Computed values

compound; symmetry; case; theory; result; observed
Ag2ZrV5Te8; P-1; -; DFT (r2SCAN); "largest atomic moment 2.55 μB; magnetisation 0.00 T; lead of parallel spins over the best other order -94 meV per magnetic atom"; -
cubic Al3Ca; #221; -; r2SCAN, from the optical spectrum; plasma energy of the free electrons 6.19 eV; -
hexagonal TlTi2C; #194; -; DFT (r2SCAN); net magnetic moment 0.0 μB/atom; -
cubic Mg3K6As4S14; #199; -; hybrid DFT (HSE06); "calculated least direct gap 2.99 eV; density 2.34 g/cm³; energy above competing phases 28 meV/atom"; -
triclinic Ga3OCl5(11-1) surface; #2; -; r2SCAN+rVV10; surface energy 0.1 J/m2; -
tetragonal TaCuLi2Se4; #111; -; HSE06, of the electrons alone, at long wavelengths; "birefringence 0.260; refractive index 1.954"; -
tetragonal NbTlO3; #99; -; r2SCAN+rVV10; "change of the mean refractive index with pressure 101.78 10⁻³ per GPa; largest stress-optic coefficient 87.98 per TPa; largest acousto-optic figure of merit for longitudinal sound 122.40 10⁻¹⁵ s³/kg; largest Brillouin figure n⁷p²/ρv 1049 10⁻⁹ m² s/kg"; -
tetragonal Mo8B3(101) surface; #75; -; DFT (r2SCAN); surface energy 3.0 J/m2; -
triclinic CoNiO3; #2; -; r2SCAN+U; "largest atomic moment 1.61 μB; magnetisation 0.00 T; lead of parallel spins over the best other order -19 meV per magnetic atom"; -
trigonal Ag4Li5GeSb2(10-14) surface; #156; -; DFT (r2SCAN); surface energy 0.7 J/m2; -
Cu4Au2Be2Te3; P-4m2; (114) surface; DFT (r2SCAN); surface energy 0.5 J/m2; -
orthorhombic ThPt2Se4; #65; -; r2SCAN+rVV10; formation energy -0.8 eV/atom; -
tetragonal Al4RhSrSi2; #123; -; DFT (r2SCAN); bulk modulus 69 GPa; -
LuNbO3; Ima2; gap: HSE06, wavelength: 589, thickness: 500; r2SCAN with spin-orbit coupling, by independent particles and with the shift to HSE06's gap, where absorption reaches 1 per μm; photon energy at which absorption reaches 1 per μm with spin-orbit coupling 2.24 eV; -
orthorhombic Ga2NiLa; #63; -; DFT (r2SCAN); "density 7.26 g/cm³; energy above competing phases 27 meV/atom; cohesive energy 4.21 eV/atom; states at Fermi level 0.50 per eV per atom"; -
monoclinic Sb2O9S2; #15; -; DFT (r2SCAN); volume 14 Å³/atom; Sb2O9S2 (P41212): volume 14.23 Å³/atom (diffraction)